Computed values

When AgAuInPd [F-43m] ((111) biaxial strain, ε = -1.5%) is calculated with LDA (VWN), the calculated bandgap energy is 0.00 eV.
We ran PET-OMat-S (machine-learned potential) on rock-salt titanium(IV) carbide [Fm-3m] ((001) biaxial strain, ε = +0.75%) and found that its lowest optical phonon frequency at Γ (imaginary shown as negative) is 445.2 cm^-1.
When CMoNRu [P63mc] is calculated with r2SCAN meta-GGA, the a is 2.890 Å, the unit-cell edge length c is 11.46 Å, the ρ is 8.934 g/cm3 and the nearest-neighbor distance averaged over all atoms is 2.053 Å.
When silicon monophosphide [C2/m] is calculated with rVV10, the bulk modulus B_0 is 37 GPa.
When GaIn2N4Y [Pm] is calculated with DFT (PBEsol), the m_h* (harmonic average over directions) is 1.923 m_e.
When Fe3O6Te [R-3] (constrained to the Mn3TeO6 lattice) is calculated with DFT (PBEsol) (remark: doubtful: the cells may be in different spin or electronic states, so their differences needn't come from the stated change), the average DOS within approximately ±0.4 eV of the Fermi level is 0.743 states/eV per atom, the spin polarisation in the vicinity of the Fermi level is -91.55 % and the highest spin magnetic moment among all atomic sites is 3.732 μ_B.
We ran EAM (force field) on Co2AgCu2 [R-3m] and found that its second-order elastic constant C44 is 28.83 GPa, its Poisson's ratio ν_H in the Hill approximation is 0.371, its polycrystalline longitudinal sound velocity is 4.425 km s⁻¹, its polycrystalline transverse sound velocity is 2.005 km s⁻¹ and its Debye temperature derived from elastic moduli is 286.8 K.
When 2H-WSe2 [P63/mmc] is calculated with rev-vdW-DF2, the a is 3.302 Å, the unit-cell edge length c is 13.11 Å, the ρ is 9.171 g/cm3, the nearest-neighbor distance averaged over all atoms is 2.544 Å, the shortest Se nearest-neighbour distance is 2.544 Å and the distance from Se to its farthest first-shell neighbor is 2.544 Å. As measured, WSe2 (P63/mmc) has a = 3.282, c = 12.96 Å (2H hexagonal, quoted from earlier work) and a density of 9 g/cm³ (hexagonal).
When Co4GeTi [P-6m2] is calculated with DFT (PBE), the average DOS within approximately ±0.2 eV of the Fermi level is 1.050 states/eV per atom, the spin polarisation in the vicinity of the Fermi level is -16.12 % and the highest spin magnetic moment among all atomic sites is 0.445 μ_B.
When HfSSe3Ti [P3m1] (ε_[11-20] = -0.75%, uniaxial) is calculated with PBE+D3(BJ), the a is 3.575 Å, the unit-cell edge length c is 11.80 Å, the ρ is 6.327 g/cm3, the nearest-neighbor distance averaged over all atoms is 2.558 Å, the shortest Hf nearest-neighbour distance is 2.516 Å and the distance from Hf to its farthest first-shell neighbor is 2.655 Å.
We ran SevenNet-l3i5 (machine-learned potential) on Co5Ru [Amm2] ((100) biaxial strain, ε = -1.5%) and found that its E_strained − E_unstrained is 6.584 meV/atom and its mean in-plane stress (negative in compression) is -6.281 GPa.
When chalcopyrite magnesium silicon nitride is calculated with MACE-MPA-0+D3(BJ) (machine-learned potential), the volume is 10.5 Å³ per atom.